{"compound": "tetragonal GaAl4P2As3", "space_group": "I-4m2", "system": "+0.75% uniaxial strain along [110]", "method": "PBEsol", "energy relative to the unstrained cell [meV/atom]": 0.300, "uniaxial stress, positive in tension [GPa]": 0.594}
{"compound": "triclinic H2InBr5", "space_group": "P1", "method": "HSE06+D3(BJ)", "calculated smallest direct gap [eV]": 4.026, "hole mass (harmonic mean over directions) [m_e]": 1.222, "shear modulus (Hill average) [GPa]": 4.73, "Young's modulus (Hill average) [GPa]": 11.70, "Poisson's ratio (Hill average)": 0.236}
{"compound": "alpha-GeTe", "system": "+1% biaxial strain in the (0001) plane", "method": "r2SCAN", "lattice constant a [Å]": 4.229, "lattice constant c [Å]": 10.94, "density [g/cm³]": 5.888, "mean distance to the nearest neighbour [Å]": 2.829, "shortest distance from Te to its first shell of neighbours [Å]": 2.829, "longest distance from Te to its first shell of neighbours [Å]": 3.298, "experimental value": "unstrained GeTe (R3m): density 6.14 g/cm³; unstrained GeTe (rhombohedral, R3m): a = 4.17, c = 10.71 Å"}
{"compound": "trigonal tin manganese sulfide (SnMn2S6)", "space_group": "P-3m1", "system": "on the lattice of TiMn2S6", "method": "HSE06", "net moment [μB per atom]": 0.67}
{"compound": "LiBiOSe", "space_group": "P4/nmm", "system": "-0.75% biaxial strain in the (001) plane", "method": "HSE06", "calculated smallest direct gap [eV]": 2.196}
{"compound": "hexagonal PdNi5 intermetallic", "space_group": "P-6m2", "method": "PET-OMat-S (machine-learned potential)", "shear modulus (Hill average) [GPa]": 66.40, "Young's modulus (Hill average) [GPa]": 178.6, "elastic constant C11 [GPa]": 301.3, "elastic constant C12 [GPa]": 153.0, "elastic constant C13 [GPa]": 125.2, "elastic constant C33 [GPa]": 321.0}
{"compound": "NaCaLaBr6", "space_group": "P3", "method": "PBEsol", "remark": "doubtful", "hole mass (harmonic mean over directions) [m_e]": 0.836}
{"compound": "monoclinic Sn7Ge6Si3", "space_group": "Pm", "method": "HSE06", "volume [Å³ per atom]": 27.2}
{"compound": "Bi4S5Te", "space_group": "C2/m", "method": "r2SCAN", "calculated band gap [eV]": 0.82}
{"compound": "Lu2TeS", "space_group": "R3m", "method": "HSE06", "volume [Å³ per atom]": 23.1}
{"compound": "TlSbTe2", "space_group": "R3m", "method": "HSE06", "calculated smallest direct gap [eV]": 0.614}
{"compound": "monoclinic AgInTe2O8", "space_group": "C2/m", "system": "-1.5% biaxial strain in the (001) plane", "method": "r2SCANh", "calculated band gap [eV]": 1.34}
{"compound": "cubic strontium bismuth bromide (Sr3BiBr3)", "space_group": "Pm-3m", "method": "PET-OMAD-S+D3(BJ) (machine-learned potential)", "lowest optical phonon at the zone centre (negative if imaginary) [cm⁻¹]": 36.22, "mean lattice thermal conductivity at 300 K [W/(m K)]": 1.568, "mean lattice thermal conductivity at 300 K with a single isotope of each element [W/(m K)]": 1.573}
{"compound": "trigonal cesium lithium mercury fluoride (CsLiHgF6)", "space_group": "P3m1", "method": "mTASK", "remark": "doubtful: the average over energy may be far from the value at the Fermi level itself, and can even change the other way", "density of states within about 0.2 eV of the Fermi level [states/eV per atom]": 0.952}
{"compound": "monoclinic titanium tin selenide (TiSn2Se6)", "space_group": "C2/m", "system": "-3.6% uniaxial strain along [010], other dimensions held", "method": "rVV10", "remark": "without LO-TO splitting", "top optical phonon [cm⁻¹]": 249}
{"compound": "orthorhombic magnesium tantalum nitride (Mg2TaN3)", "space_group": "Cmc21", "method": "r2SCAN", "remark": "without LO-TO splitting", "top optical phonon [cm⁻¹]": 861}
{"compound": "beta-cristobalite SiO2", "space_group": "I-42d", "system": "+1.5% biaxial strain in the (110) plane", "method": "PBEsol", "volume [Å³ per atom]": 15.6, "experimental value": "unstrained SiO2 (P3221): volume 12.55 Å³/atom (diffraction)"}
{"compound": "cubic potassium yttrium ruthenium hydride (KYRuH6)", "space_group": "F-43m", "method": "r2SCAN", "mean electron mass [electron masses]": 0.75}
{"compound": "trigonal NiIr2 intermetallic", "space_group": "P-3m1", "system": "on the lattice of RuIr2", "method": "optB88-vdW", "density of states within about 0.2 eV of the Fermi level [states/eV per atom]": 1.434, "mean Fermi velocity [10⁵ m/s]": 3.640, "spin polarisation near the Fermi level [%]": -17.97, "largest spin moment on one atom [μB]": 0.351}
{"compound": "AgCs2GaF6", "space_group": "P-3m1", "method": "PBEsol", "remark": "without LO-TO splitting", "top optical phonon [cm⁻¹]": 480}
{"compound": "tetragonal NiCu6Zn intermetallic", "space_group": "P4/mmm", "method": "PBEsol", "energy of formation [eV per atom]": -0.04}
{"compound": "tetragonal Ca3Cu2Ga intermetallic", "space_group": "P4/mmm", "method": "PBEsol", "lowest optical phonon at the zone centre (negative if imaginary) [cm⁻¹]": 78.02}
{"compound": "RbCdP", "space_group": "P4/nmm", "system": "on the lattice of RbZnP", "method": "HSE06", "calculated band gap [eV]": 1.26}
{"compound": "hexagonal lanthanum copper aluminum silicide (La3CuAl3Si2)", "space_group": "P-62m", "method": "LAK", "density of states within about 0.2 eV of the Fermi level [states/eV per atom]": 0.485}
{"compound": "orthorhombic titanium copper boride (TiCuB)", "space_group": "Cmcm", "system": "-1.5% biaxial strain in the (001) plane", "method": "r2SCAN", "volume [Å³ per atom]": 10.6}
{"compound": "CuAl6Ge2", "space_group": "P-62m", "method": "LDA", "energy of formation [eV per atom]": -0.02}
{"compound": "orthorhombic indium gallium phosphide (In4GaP5)", "space_group": "Imm2", "method": "r2SCAN+rVV10", "remark": "doubtful: it includes the strain energy of another functional's geometry", "energy of formation [eV per atom]": -0.37}
{"compound": "tetragonal calcium tantalum germanide (CaTaGe)", "space_group": "P4/nmm", "method": "r2SCAN", "energy of formation [eV per atom]": -0.49}
{"compound": "NiPtF6", "space_group": "R-3", "system": "-0.75% biaxial strain in the (10-10) plane", "method": "PBEsol", "calculated band gap [eV]": 0.97}
{"compound": "monoclinic barium calcium niobium sulfide (Ba2CaNbS6)", "space_group": "C2/m", "method": "HSE06", "density of states within about 0.2 eV of the Fermi level [states/eV per atom]": 0.658}
{"compound": "trigonal MgTiCu2Ga2 intermetallic", "space_group": "P-3m1", "system": "on the lattice of MgScCu2Ga2", "method": "BEEF-vdW", "calculated band gap [eV]": 0.00}
{"compound": "MgZnO2", "space_group": "P3m1", "method": "MACE-MPA-0 (machine-learned potential)", "volume [Å³ per atom]": 12.3}